Computed values

- Ca2NdMg4Ge4 (space group Immm): PBEsol calculated density 4.22 g/cc, density of states at the Fermi level 0.29 per eV per atom
- CaLu2O4 (space group Pnma): r2SCAN+rVV10 magnetic moment per atom 0.00 μB per atom
- TiCr4Ge3 (space group I4/mcm): LDA mean atomic volume 12.5 Å^3/atom
- LaIrZnSn2 (space group P4/nmm): r²SCAN formation enthalpy -0.63 eV per atom
- KGdO2 (space group R-3m): r²SCAN calculated density 5.70 g/cc, energy relative to competing phases -153 meV per atom, cohesive energy per atom 5.56 eV per atom [measured: density = 5.65 g/cm³ (α-NaFeO2 type, powder, directly measured, not X-ray density)]
- Mn3TlC (space group Pm-3m): r²SCAN magnetic moment per atom 0.00 μB per atom
- Sr2ThC6 (space group P-1): r2SCAN+rVV10 mean atomic volume 18.0 Å^3/atom
- AlOCl (space group Pmmn): optB86b-vdW mean atomic volume 15.0 Å^3/atom [measured: volume = 16.71 Å³/atom (diffraction)]
- BaMg2Sb2 (space group Pnma): r²SCAN calculated density 4.48 g/cc, energy relative to competing phases 43 meV per atom, cohesive energy per atom 3.04 eV per atom [measured: BaMg2Sb2 (Al2CaSi2 type, P-3m1): density = 4.47 g/cm³ (X-ray density)]
- TaSe2Br2 (space group P-1): HSE06 theoretical E_g 1.71 eV
- CsLiY2O4 (space group R3m): r²SCAN theoretical E_g 3.20 eV
- LaScPt (space group I4/mmm): BEEF-vdW magnetic moment per atom 0.00 μB per atom
- HfIrSn (space group P-62m): r²SCAN formation enthalpy -0.75 eV per atom
- Na2PbF6 (space group P-31m): r2SCAN+rVV10 DOS effective mass of electrons m_de 0.86 m0, smallest principal value of the conduction-band effective mass tensor 0.86 m0, heaviest principal electron mass 0.90 m0, splitting between the lowest and next conduction bands at the conduction band minimum 5.00 eV, hole density-of-states effective mass 24.90 m0, hole effective mass in the lightest direction 9.61 m0
- V5Si3 (space group P6_3/mcm): r²SCAN calculated density 5.36 g/cc, energy relative to competing phases 45 meV per atom, cohesive energy per atom 5.25 eV per atom, density of states at the Fermi level 0.56 per eV per atom [measured: density = 5.27 g/cm³ (hexagonal, stabilized by carbon, boron or nitrogen)]
- PaAu2In (space group Fm-3m), (110)-oriented surface: PET-MAD, on a structure that it relaxed and DFT didn't adsorption energy of atomic hydrogen with the structure optimized and evaluated by a machine-learning potential -0.19 eV
- Ca4GeSbF (space group I4mm): r²SCAN formation enthalpy -1.63 eV per atom
- Ca3Ir (space group Pm-3m): PBE formation enthalpy 0.04 eV per atom
- alpha-CsPbI3, (110)-oriented surface: r2SCAN+rVV10 surface energy σ 0.18 J/m^2
- La2Ir3Pt (space group R-3m): r²SCAN calculated density 15.12 g/cc, energy relative to competing phases 10 meV per atom, cohesive energy per atom 6.69 eV per atom, density of states at the Fermi level 0.63 per eV per atom
- GaN: GaN with 1 F, 1 N and 1 Si added, and 1 Ga removed, structure afb8c6: our DFT code (PBEsol) E_rel (start = 0) -0.88 eV
- 4H-SiC, doped with 10^17 cm⁻³ Al, grown at 1400 °C with anion share 1 and 10^−1 bar of hydrogen, annealed at 1200 °C: VASP (PBEsol with hybrid band edges) (remark: hydrogen from H2 or its compound with the anion, whichever gives it the lower chemical potential; in holes, at the solubility limit) log10 of the doping limit in cm⁻³ 16.64
- ⅔ As + ⅓ CN on Ge(111): PBEsol E_grafting 0.0734 eV per site
- Sr3Sn4Se7 (space group P2_1/c): r2SCAN+rVV10 mean atomic volume 29.0 Å^3/atom
- HfO2: monoclinic HfO2 with 1 C, 1 N and 1 H added, and 1 O removed, structure 5b4c51: our DFT code (PBEsol) E_rel (start = 0) 0.44 eV
- ZnThN2 (space group R-3m): HSE06+D3 magnetic moment per atom 0.00 μB per atom
- SiC: 4H-SiC with 1 C, 2 N and 1 P added, and 3 Si removed, structure 1312c9: our DFT code (PBEsol) E_rel (start = 0) -12.68 eV
- Na2PbHg3Cl12 (space group P2/m): HSE06+D3 theoretical min. direct gap 2.64 eV, calculated density 4.38 g/cc, energy relative to competing phases 55 meV per atom
- CsCaAl5Ge3 (space group P4mm): PBE theoretical E_g 0.00 eV
- CdPt3O6 (space group Cmmm): r²SCAN mean atomic volume 11.7 Å^3/atom
- ScZrV2Ge2 (space group P4mm), (001) surface: r²SCAN surface energy σ 1.48 J/m^2
- Zr2Ru2PtGe2 (space group P-4m2), He_i: r²SCAN He–host binding energy for a single guest atom -0.99 eV, change in cell volume induced by one extra helium atom 4.5 Å3, change in total cell magnetisation on addition of one helium atom 0.00 μ_B